Calculated properties

Cd3MgS2Se2 (No. 35) by DFT-r2SCAN => V/N 26.4 A^3/atom
BaAl2ZrO6 (No. 155) by HSE06@PBE => calculated lowest direct band-gap energy E_dir 5.053 eV
Ca2ZrFeO6 (No. 225) by DFT-PBE => calculated density 4.479 g/cm³
CdPbSeTe (No. 156) by DFT-HSE06 => calculated lowest direct band-gap energy E_dir 1.651 eV
MgSn2ZnO4 (Pm) by MACE-MPA-0 (machine-learned potential) => incompressibility 44 GPa
Ru2CuNi (No. 47) by DFT-PBEsol => D(E) averaged from about 0.2 eV below to about 0.2 eV above E_F 1.116 states/eV per atom, average v_F 3.399 10⁵ m/s
MgS (No. 186) by DFT-PBE => calculated electronic band gap 3.37 eV
cubic Cu2Te by DFT-PBE (remark: doubtful) => D(E) averaged from about 0.2 eV below to about 0.2 eV above E_F 0.048 states/eV per atom
ordered Cd0.25Zn0.75S (No. 215), on the lattice of CdZn3Se4 by r2SCAN+D3(BJ) => incompressibility 38 GPa
WMoSTe3 (No. 156) by optB88-vdW => V/N 24.8 A^3/atom
CoF3 (No. 167), +5.4% shear strain between [11-20] and [0001] by DFT-PBE (remark: doubtful) => D(E) averaged from about 0.2 eV below to about 0.2 eV above E_F 0.869 states/eV per atom
In2GaN3 (No. 8), -1.5% biaxial strain in the (010) plane by DFT-PBEsol => elastic strain energy 5.455 meV per atom, ⟨σ_∥⟩ (tension positive) -4.025 GPa
Fe2CoPd (No. 123), -1.5% biaxial strain in the (001) plane by PET-OMat-S (machine-learned potential) => V/N 12.6 A^3/atom
BeZnSeTe (No. 156), +3% biaxial strain in the (0001) plane, other dimensions held by DFT-PBEsol => electron band mass 0.21 m₀
Ta4BC (No. 125) by DFT-PBEsol => heat of formation -0.38 eV/atom
scheelite-type SrWO4, +3.6% uniaxial strain along [001] by DFT-PBEsol => static dielectric constant κ 9.4 [experimental value: unstrained SrWO4 (I41/a): static permittivity = 8.6 (powder, microwave permittivity measurement)]
KCu3O2 (R-3m) by DFT-PBEsol => static dielectric constant κ 6.6
Cd2Mg3S4Te (R3m) by DFT-PBE => electron band mass 0.17 m₀
wurtzite AlAs by r2SCAN+D3(BJ)-ATM+SOC => shear modulus (VRH average) 43.85 GPa, E_VRH 110.8 GPa, C11 142.7 GPa, C12 53.12 GPa, C13 36.37 GPa [experimental value: AlAs (F-43m): shear modulus = 42.4 GPa, Young's modulus = 116 GPa]
Li3Ag3Sn2 (No. 25), -1% biaxial strain in the (001) plane by DFT-r2SCAN => V/N 17.8 A^3/atom
ordered FeGe0.25Si0.75 (No. 146), +1% biaxial strain in the (0001) plane by DFT-PBE => V/N 11.6 A^3/atom
Mo2S2SeTe (No. 156), -3% biaxial strain in the (0001) plane, other dimensions held by DFT (LDA) => elastic strain energy 29.33 meV per atom, ⟨σ_∥⟩ (tension positive) -8.594 GPa
Al2SeS, sheet by DFT-r2SCAN => ionization energy 6.20 eV
α-FePO4 (No. 152) by DFT-PBEsol (remark: not the ground state) => largest single-site spin moment (m_max) 3.915 Bohr magnetons [experimental value: FePO4 (Pnma): ordered moment = 4.15 μB (for Fe, at 2 K, by neutron diffraction, on a powder)]